DFT results

Q: What does r²SCAN give for Zr2CdB3 (P-3m1)?
A: The E_f is -0.82 eV/atom.

Q: What does r²SCAN give for Y12Ta2WTcO28 (P2)?
A: The E_f is -3.53 eV/atom.

Q: What does r²SCAN give for monoclinic LuMoN3 (C2/c, #15)?
A: The E_f is -1.08 eV/atom.

Q: What does r²SCAN give for triclinic Ca12Ga8Al3SbSi12N36 (P1, #1)?
A: The E_f is -1.21 eV/atom.

Task: estimate the r²SCAN result for KSr4SiS4 (Pban).
Answer: E_f -1.96 eV/atom

Q: What does r²SCAN give for tetragonal ordered RbNa0.25Li0.75O (P-42m, #111)?
A: The E_f is -1.39 eV/atom.

Q: What does r²SCAN give for orthorhombic SrIrAl4 (Pmma, #51)?
A: The E_f is -0.62 eV/atom.

Task: estimate the HSE06+D3 result for rhombohedral ErGeSe3 (R-3, #148).
Answer: E_f -1.20 eV/atom

Task: estimate the r²SCAN result for Hf8Zr8C12F9 (P-3m1).
Answer: E_f -1.89 eV/atom

Task: estimate the HSEsol result for monoclinic AgMg7Hg23BS32 (Cm, #8).
Answer: E_f -0.54 eV/atom

Task: estimate the HSE result for triclinic Zn3Be8InTe12 (P1, #1).
Answer: E_f -0.46 eV/atom

Q: What does r2SCAN+rVV10 give for trigonal germanium disulfide (P-3m1, #164)?
A: The E_f is -0.28 eV/atom.
Experiment gives GeS2 (P21/c) a formation enthalpy of -0.431 eV per atom (at 298 K, by fluorine bomb calorimetry).

Q: What does r²SCAN give for LaAlN2 (Pna21)?
A: The E_f is -1.47 eV/atom.

Q: What does r2SCAN+rVV10 give for rhombohedral ordered MgTe0.75Se0.25 (R32, #155)?
A: The E_f is -0.99 eV/atom.

Task: estimate the r²SCAN result for rhombohedral CeYN2 (R-3m, #166).
Answer: E_f -1.81 eV/atom

Task: estimate the r²SCAN result for trigonal NaCa4Ag2Te6 (P-3m1, #164).
Answer: E_f -1.28 eV/atom

Task: estimate the GGA-PBEsol result for cubic Sr2Pt6Sn (Fm-3m, #225).
Answer: E_f -0.46 eV/atom

Task: estimate the r²SCAN result for hexagonal YNbN2 (P6_3/mmc, #194).
Answer: E_f -1.65 eV/atom

Task: estimate the r²SCAN result for triclinic NaZn6Mo16TcO56 (P1, #1).
Answer: E_f -1.96 eV/atom

Task: estimate the r²SCAN result for Cs2Mo3Te4 (Pm-3m).
Answer: E_f -0.60 eV/atom

Task: estimate the r²SCAN result for K2Y2Sc10Ge3S12 (C2/m).
Answer: E_f -1.91 eV/atom

Task: estimate the HSE result for chalcopyrite TlCuS2 (I-42d).
Answer: E_f -0.31 eV/atom
In experiments on it, the formation enthalpy is -93.59 kJ/mol (298 K, EMF with Cu4RbCl3I2 solid electrolyte).

Task: estimate the r²SCAN result for WMoSe4 (Cmc21).
Answer: E_f -0.67 eV/atom

Task: estimate the r²SCAN result for tetragonal RuSi2 (I4/mmm, #139).
Answer: E_f -0.25 eV/atom
When RuSi2 (phase not stated) is measured, the formation enthalpy is -16 kcal/mol, or -0.231 eV/atom (298 K).

Task: estimate the r2SCAN+rVV10 result for orthorhombic Mg3WN4 (Pmn2_1, #31).
Answer: E_f -1.08 eV/atom

Q: What does r²SCAN give for tetragonal SmLuO2I2 (P4mm, #99)?
A: The E_f is -2.94 eV/atom.

Q: What does r²SCAN give for rhombohedral SrMgTe2 (R-3m, #166)?
A: The E_f is -1.48 eV/atom.

Task: estimate the r2SCANh result for triclinic FrRb11(OCN)11(SCN) (P1, #1).
Answer: E_f -1.02 eV/atom

Q: What does r2SCAN+rVV10 give for rhombohedral Mg2In2Se5 (R3m, #160)?
A: The E_f is -0.96 eV/atom.

Task: estimate the r²SCAN result for monoclinic Al2Ge2O7 (C2/c, #15).
Answer: E_f -2.44 eV/atom

Task: estimate the r2SCAN+rVV10 result for In17N12 (P-4m2).
Answer: E_f -0.09 eV/atom

Task: estimate the r²SCAN result for La2AcBC2N (Cmcm).
Answer: E_f -0.69 eV/atom